Computed values

At the DFT (r2SCAN) level, LiMgBe$_3$N$_3$ (space group R$\bar{3}$m) shows a calculated smallest valence-to-conduction band separation at the same k-point of 5.04 eV.
According to hybrid DFT (HSE06), AsPSe$_3$ (space group P2$_1$/c) has a calculated smallest valence-to-conduction band separation at the same k-point of 2.43 eV.
According to HSE06+D3, CsAs$_4$O$_6$Cl (space group P6/mmm) has a calculated smallest valence-to-conduction band separation at the same k-point of 4.93 eV, a calculated density of 4.19 g/cm³ and a decomposition energy (negative if stable) of -22 meV atom⁻¹.
According to hybrid DFT (HSE06), orthorhombic perovskite BaTiO$_3$ has a calculated smallest valence-to-conduction band separation at the same k-point of 4.01 eV. In experiments on BaTiO3 (P4mm), the smallest direct gap is 3.05 eV (298 K, optical absorption).
At the HSE06+D3 level, Nb$_2$TeSe$_2$O$_{12}$ (space group C2) shows a calculated smallest valence-to-conduction band separation at the same k-point of 4.50 eV and a calculated density of 4.65 g/cm³.
At the hybrid DFT (HSE06) level, ThZnPN (space group R$\bar{3}$m) shows a calculated smallest valence-to-conduction band separation at the same k-point of 1.91 eV.
According to r2SCAN+rVV10, Na$_2$DyCl$_5$ (space group P2$_1$/c) (remark: 4f levels left out) has a calculated smallest valence-to-conduction band separation at the same k-point of 5.66 eV.
At the DFT (r2SCAN) level, fergusonite LaNbO$_4$ shows a calculated smallest valence-to-conduction band separation at the same k-point of 4.40 eV. When it is measured, the band gap is 4.35 eV (monoclinic fergusonite, powder, UV-vis diffuse reflectance).